Calculated properties

compound, space group, system, theory, result, experiment
zirconium tantalum tin sulfide (ZrTaSn2S8), P2/m, with the lattice vectors of ZrTaSn2Se8, DFT-LDA, density of states within about 0.4 eV of the Fermi energy 0.253 states/eV per atom, -
Ba2CuSi2O7, P-421m, under 2 GPa, DFT (PBEsol), atomic volume 14.7 Å³/atom, Ba2CuSi2O7 (P-421m) at ambient pressure: volume 15.19 Å³/atom (diffraction)
Ba2BiTaO6, R-3, -, r2SCAN meta-GGA, atomic volume 15.8 Å³/atom, -
intermetallic Sc5HfCu4, P4/mmm, -, DFT (PBEsol), frequency of the lowest Γ-point optical mode (negative values denote imaginary frequencies) 52.65 cm^-1, -